Calculations on HfSeS (space group P3m1) with r2SCAN+D3(BJ) yield a theoretical band gap of 1.08 eV.
Calculations on SrIBr (space group P4/nmm) with GW (G₀W₀@PBE) yield a theoretical band gap of 4.80 eV. Measurements on SrIBr (Pnma) find an optical gap of 5.7 eV (78 K).
With LDA, we obtain for Ni3Fe4 intermetallic (space group C2/m) a theoretical band gap of 0.00 eV.
With AM05, we obtain for Mg2Mn2N (magnesium manganese nitride) (space group P4/mmm) a theoretical band gap of 0.00 eV.
With LDA, we obtain for InScO3 (space group R3c) a theoretical band gap of 2.59 eV.
With TPSS, we obtain for GeC (space group R-3m) a theoretical band gap of 0.29 eV.
Calculations on TaNb2VO10 (tantalum niobium vanadium oxide) (space group Pm) (+0.75% uniaxial strain along [100]) with PBE+D3(BJ) yield a theoretical band gap of 1.67 eV.
With HSE06, we obtain for ZrTiO4 (zirconium titanium oxide) (space group I-4m2) a theoretical band gap of 3.75 eV. Experimentally, ZrTiO4 (alloy, Pbcn) has a band gap of 3.65 eV (diffuse reflectance at room temperature).